- Sr2(C2HO4)2(C2O4)·2H2O [P21/c]: DFT-HSE06 theoretical band gap 4.6 eV
- BaNbO2N [Pmc21]: DFT-HSE06 theoretical band gap 2.6 eV; vs lab value: BaNbO2N (Pm-3m): band gap 2.0 eV (powder, diffuse reflectance)
- Cs2MgHfO4 [No. 82]: DFT-HSE06 theoretical band gap 5.2 eV
- NaCuO [I4/mmm]: DFT-HSE06 theoretical band gap 2.7 eV
- Sr2OF2 [No. 164]: DFT-HSE06 theoretical band gap 5.9 eV
- In2O2(CO3) [Cm]: DFT-HSE06 theoretical band gap 3.6 eV
- NaZn4SnAs2 [R-3m]: DFT-r2SCAN theoretical band gap 0.0 eV
- Mg3AsP [R-3]: DFT-HSE06 theoretical band gap 1.7 eV